First-principles data

CaPdAg4 (space group F-43m) (+1% biaxial strain parallel to (111)) was studied in DFT (PBEsol) (remark: without LO-TO splitting), where its top zone-centre optical mode equals 264 cm-1.
Within HISS, AlB2-type CaSi2 (space group P6/mmm) (at 10 GPa) is found to have a calculated band gap E_g of 0.0 eV. In the lab, CaSi2 (6-layer polytype, R-3m) at ambient pressure shows a band gap of 0 eV (metallic, no gap).
Within r2SCAN+D3(BJ), LaHBr2 (space group R3m) is found to have a softest optical mode frequency at q = 0 (negative if unstable) of 95.47 cm-1.
LiCuGa2Se4 (space group I-42m) was studied in HSE06 hybrid DFT (remark: without LO-TO splitting), where its top zone-centre optical mode equals 374 cm-1.
ullmannite-type IrBiTe was studied in LAK, where its calculated smallest valence-to-conduction band gap at the same k-point equals 1.061 eV.
Within DFT (PBEsol), NbTiGeSi3 (space group C2) is found to have an average volume per atom of 14 Å^3/atom.
Within HSE06 hybrid DFT, Nb2Ni (space group I4/mcm) (+1.6% biaxial strain parallel to (100)) is found to have a softest optical mode frequency at q = 0 (negative if unstable) of 66.98 cm-1.
Within PET-MAD-S 1.6 (machine-learned potential), Au4SnSiBi4 (space group Pm) (+0.75% biaxial strain parallel to (001)) is found to have an average volume per atom of 26 Å^3/atom.
La3GaO (space group Pm-3m) was studied in HSE06 hybrid DFT, where its D(E) averaged from about 0.4 eV below to about 0.4 eV above E_F equals 0.507 states/eV per atom.
HfNbO4 (space group I-4m2) (at a pressure of 16 GPa) was studied in PBEsol+DMFT, where its calculated band gap E_g equals 0.0 eV.
Within OFR2, fluorite-type PtSn2 (space group Fm-3m) (-1% biaxial strain in the (111) plane) is found to have an average volume per atom of 22 Å^3/atom. As measured, unstrained PtSn2 (Fm-3m) has a volume of 22.25 Å³/atom (diffraction).
Within MS-PBEl, HgSbO2F (space group P2_1/m) (remark: doubtful: it includes the strain energy of another functional's geometry) is found to have an E_form of -1.0 eV per atom.
Mn2AlB2 MAB phase (+1% biaxial strain parallel to (001)) was studied in r2SCAN meta-GGA, where its D(E) averaged from about 0.2 eV below to about 0.2 eV above E_F equals 0.318 states/eV per atom, its spin polarization near the Fermi level equals 57.51 %, its largest local spin magnetic moment μ_spin equals 0.550 Bohr magnetons, its ΔE vs. the undeformed cell equals 3.123 meV/atom and its direction-averaged in-plane stress σ_ip (positive for tension) equals 5.530 GPa. Experimentally, unstrained Mn2AlB2 (Cmmm) has an ordered moment of 0.71 μB (for Mn, at 1.6 K, by neutron diffraction).
Within r2SCAN+D3(BJ)-ATM, Cu2InAlOSe3 (space group P1) is found to have an E_form of -0.8 eV per atom.
Within DFT (PBEsol), Y2PdTe (space group R3m) is found to have an intrinsic resistivity at 300 K of 80 uOhm cm.
Within r2SCAN meta-GGA, Hf2ZrSe4S2 (space group Cm) is found to have an average volume per atom of 25 Å^3/atom.